Computed values

Compound & Symmetry & Case & Method & Result & experiment \\
\hline
orthorhombic SRO & Imma & potassium substituting for strontium, 1 of 6 replaced & DFT-PBEsol & lattice constant a 5.491 Å; lattice constant b 7.763 Å; lattice constant c 5.564 Å; mean distance from the doped site to its 5 nearest neighbours 2.651 Å; change in volume per atom -0.410 % & - \\
orthorhombic ordered Sn0.125Ge0.875 & Amm2 & antimony substituting for tin, 1 of 4 replaced & DFT-r2SCAN & lattice constant a 4.108 Å; lattice constant b 8.233 Å; lattice constant c 11.63 Å; mean distance from the doped site to its 4 nearest neighbours 2.638 Å; change in volume per atom 0.959 % & - \\
ReO3-type tungsten trioxide & - & - & DFT-PBEsol & lattice constant a 3.799 Å; density 7.019 g/cm³; mean distance to the nearest neighbour 1.900 Å; mean distance from W to its 6 nearest neighbours 1.900 Å & a = 3.772 Å (powder); WO3 (P21/c): density 7.16 g/cm³ \\
rhombohedral ordered LiTa0.5Nb0.5O3 & R3 & molybdenum substituting for tantalum, 1 of 4 replaced & DFT-PBEsol & lattice constant a 5.128 Å; lattice constant c 13.76 Å; mean distance from the doped site to its 6 nearest neighbours 1.955 Å; change in volume per atom -0.397 % & - \\
trigonal Si3C & P3m1 & oxygen substituting for carbon, 1 of 9 replaced & DFT-PBE & lattice constant a 3.400 Å; lattice constant c 5.884 Å; mean distance from the doped site to its 4 nearest neighbours 2.173 Å; change in volume per atom -0.210 % & - \\
tetragonal SnSi2 & I-4m2 & bismuth substituting for tin, 1 of 10 replaced & DFT-r2SCAN & lattice constant a 4.119 Å; lattice constant c 17.54 Å; mean distance from the doped site to its 4 nearest neighbours 2.686 Å; change in volume per atom 0.738 % & - \\
HfSeTe & - & 2D sheet & DFT-PBE & lattice constant a 3.860 Å; mean distance to the nearest neighbour 2.755 Å; height between the outermost atoms 3.354 Å; mean distance from Hf to its 6 nearest neighbours 2.793 Å & - \\
trigonal ordered Hf0.2Ti0.8Se2 & P-3m1 & antimony substituting for titanium (site 2 of 2), 1 of 12 replaced & PBE+D3(BJ) & lattice constant a 3.577 Å; lattice constant c 29.36 Å; mean distance from the doped site to its 6 nearest neighbours 2.730 Å; change in volume per atom 2.189 % & - \\
β-silicon carbide & - & - & DFT-PBE & lattice constant a 4.389 Å & a = 4.35 Å (fcc) \\
rhombohedral Pd2Cu3 & R-3m & - & DFT-PBE & lattice constant a 2.699 Å; lattice constant c 31.98 Å; density 9.961 g/cm³; mean distance to the nearest neighbour 2.580 Å; shortest distance between two atoms 2.533 Å & - \\
rhombohedral SnSi6C7 & R3m & - & DFT-r2SCAN & lattice constant a 3.149 Å; lattice constant c 54.30 Å & - \\
AlBN2 & - & zinc substituting for boron in a sheet, 1 of 8 replaced & DFT (LDA) & lattice constant a 2.801 Å; lattice constant b 4.987 Å; height between the outermost atoms 0.000 Å; mean distance from the doped site to its 3 nearest neighbours 1.851 Å; change in area per atom 2.813 % & - \\
orthorhombic PdNiGeSi & Pmc21 & - & DFT-PBEsol & lattice constant a 3.433 Å; lattice constant b 5.912 Å; lattice constant c 5.438 Å; density 7.999 g/cm³; mean distance to the nearest neighbour 2.357 Å; shortest distance between two atoms 2.313 Å & - \\
cubic ordered Zr0.25Ti0.75N & Pm-3m & - & DFT-r2SCAN & lattice constant a 4.350 Å & - \\
trigonal Hf2TiCN2 & P3m1 & zirconium substituting for hafnium (site 3 of 4), 8.33% Zr-doped & DFT-PBE & lattice constant a 3.180 Å; lattice constant c 15.49 Å; mean distance from the doped site to its 6 nearest neighbours 2.298 Å; change in volume per atom 0.221 % & - \\
tetragonal ordered HfSiSe0.5S0.5 & P4mm & tellurium substituting for sulfur, 1 of 4 replaced & DFT-PBE & lattice constant a 3.505 Å; lattice constant c 10.16 Å; mean distance from the doped site to its 4 nearest neighbours 2.943 Å; change in volume per atom 18.26 % & - \\